First-principles data

- Ga2 In1 N6 Sc3 in Cm, Hg substitutional on In (HgIn), on 1 of 4 sublattice sites: PBEsol lattice parameter a 16.18 Å, b lattice parameter 3.157 Å, c lattice constant 5.416 Å, average of the 6 shortest interatomic distances from the doping site 2.370 Å, lattice volume change on a per-atom basis 0.517 %
- Al2 Ni1 Pt1 (1 1 0) in P4/mmm, 4.2 Å thick layer: PBEsol density of states within about 0.2 eV of the Fermi energy 0.614 states/eV per atom
- zinc blende boron monophosphide (1 1 0) in F-43m, 11.2 Å thick layer: SevenNet-l3i5 (machine-learned potential) surface formation energy 1.56 J/m2
- boron nitride, Sn substitutional on B (SnB) in a sheet, at an equibiaxial in-plane strain of +1.6%, 1 of every 16 replaced: PBEsol+D3(BJ) (remark: doubtful) valence band maximum below the vacuum level 5.34 eV
- Mg3Cd4Hg2Zn3S12 in P31m: PBEsol formation enthalpy -0.77 eV per atom
- Al6 B1 Ga1 P8 in F-43m: PBEsol volume 19.2 Å3/atom
- C1 N1 Ti2 (0 1 0) in Pmmn, 6.4 Å thick layer: PBE density of states within about 0.2 eV of the Fermi energy 0.301 states/eV per atom
- Al2 Ga1 In1 N4 in Pm, neutral N self-interstitial (N_i), supercell of 32 atoms: PBE calculated largest gap near EF 0.527 eV, calculated highest occupied to lowest unoccupied eigenvalue gap 0.298 eV
- GdS in Fm-3m, (110) surface, 9.8 Å film: PBE+D4+U (remark: not the ground state; doubtful) density of states within about 0.2 eV of the Fermi energy 0.534 states/eV per atom, spin polarization near the Fermi level 36.80 %
- C1 Ge4 Si5 (11-20) in R3m, 5.6 Å thick layer: LDA (remark: doubtful: it includes the strain energy of another functional's geometry) surface formation energy 1.02 J/m2
- Cu2 Pt1 (1 1 0) in Immm, 10.9 Å thick layer: r2SCAN density of states within about 0.2 eV of the Fermi energy 0.378 states/eV per atom
- O5 Ta1 V1 (0 1 0) in P21/m, 9.3 Å thick layer: HSE06 calculated minimum direct energy gap 2.642 eV
- Au1 La1 O2 in R-3m, Ni substitutional on Au (NiAu), x_Ni = 14.3%: PBEsol cell spin magnetic moment 1 Bohr magnetons, maximum spin magnetic moment on a single atom 0.817 Bohr magnetons
- TiMoN2 in P-6m2, Sb substituting for Mo, 25% Sb: r2SCAN density of states within about 0.4 eV of the Fermi energy 0.380 states/eV per atom
- diamond cubic elemental silicon in Fd-3m: PBE bulk modulus B0 89 GPa; vs experiment: bulk modulus = 99 GPa (diamond)
- thorite (thorium(IV) silicate), (1 1 0) face, 7.6 Å thick layer: r2SCAN surface formation energy 1.26 J/m2
- Heusler MnCo2Si in Fm-3m: revPBE (remark: doubtful) density of states within about 0.2 eV of the Fermi energy 0.290 states/eV per atom, spin polarization near the Fermi level 99.66 %
- molybdenum diphosphide (0 1 0) in Cmc21, 16.8 Å thick layer: r2SCAN (remark: doubtful: it includes the strain energy of another functional's geometry) surface formation energy 1.36 J/m2
- TiAl in C2/m, (001) surface, 17.3 Å film: optB86b-vdW WF 3.95 eV
- zinc metagermanate ilmenite (11-20), 7.5 Å thick layer: vdW-DF valence band maximum below the vacuum level 7.19 eV
- O6 Pb1 Sr1 Ti2 in Fm-3m: PBE (remark: doubtful) average electron effective mass 0.63 m0
- Nb1 Si4 W1 in C2/m, neutral W-on-Nb antisite (WNb), supercell of 36 atoms: optB88-vdW density of states within about 0.4 eV of the Fermi energy 0.259 states/eV per atom
- γ-trigermanium tetranitride in Fd-3m: PBEsol average high-frequency dielectric constant 6.861, direction-averaged n(0) 2.619, refractive index difference ne − no 0.000; vs experiment: refractive index = 2.4 (Brillouin scattering combined with laser ultrasonics)
- Ga5AlSb6 in P3m1, Te substituting for Sb (site 6 of 6), 1 in 18: r2SCAN lattice parameter a 4.379 Å, c lattice constant 21.19 Å, average of the 4 shortest interatomic distances from the doping site 2.765 Å, lattice volume change on a per-atom basis 1.333 %